Compound, Space group, Case, lab value, Method, Remark, Result
chromium sulfide chloride, P3m1, "2D sheet, 3-layer slab", -, r2SCAN+rVV10, -, maximum local spin moment 2.919 μB; local orbital moment on the most magnetic species -0.013 μB
CsGaHg₂Te₄, I222, "(001) surface plane, 14.1 Å thick film", -, HSEsol, -, electron affinity (EA) 3.64 eV
FePtTi₂, P4/mmm, "Zr substituting for Ti (Zr_Ti), 1 of 16 replaced", -, r2SCAN+SOC, -, substitution energy E_sub 0.37 eV
ordered LaPt₂Ga₁.₅Al₀.₅, P4̄m2, "neutral Pt on the La site (Pt_La), 30-site supercell", -, r2SCAN meta-GGA, -, "avg. 1NN radial relaxation around the defect (+ outward, − inward) -0.016 angstrom; maximum host-atom displacement Δr_max 0.085 angstrom"
BiSc₄Te₃, I4/mmm, "Mn substituting for Bi (Mn_Bi), 1 of 4 replaced", -, HSE06 hybrid DFT, -, substitution energy E_sub 2.91 eV
Ti6C2N, P42/mnm, "(001) surface, 9.2 Å film", -, HSE12s, doubtful: it includes the strain energy of another functional's geometry, surface energy 3.31 J m⁻²
Zr4CN3, P-3m1, "(10-10) surface, 13.8 Å film", -, r2SCAN+D3(BJ)-ATM, -, electron work function 3.26 eV
Mg4Zr3TiO12, P-1, -, -, rigid-ion Morse (force field), -, volume 11.2 Å³ per atom
AlCo₂Si₂, P3̄m1, "Li substituting for Al (Li_Al), doped with 16.7% lithium", -, HSE06 hybrid DFT, -, N(E) within ~0.4 eV of EF 0.281 states/eV per atom
V4C2PS, P-6m2, "neutral S vacancy, 32-atom cell", -, HSEsol, -, N(E) within ~0.4 eV of EF 0.398 states/eV per atom
Sr2SnO4, P42/ncm, "Bi substituting for Sn, 1 in 4", "undoped Sr2SnO4 (Cmce): optical gap 4.6 eV (roughly, at an unstated temperature, by optical absorption)", r2SCAN+rVV10, -, calculated largest energy gap near the Fermi level 1.444 eV; calculated highest occupied to lowest unoccupied eigenvalue gap 0.000 eV
Au₂Cu₈Ge, -, "(100)-oriented film, thickness ≈ 13 Å, indices referred to the ordered cell", -, DFT (PBEsol), -, electron work function 4.96 eV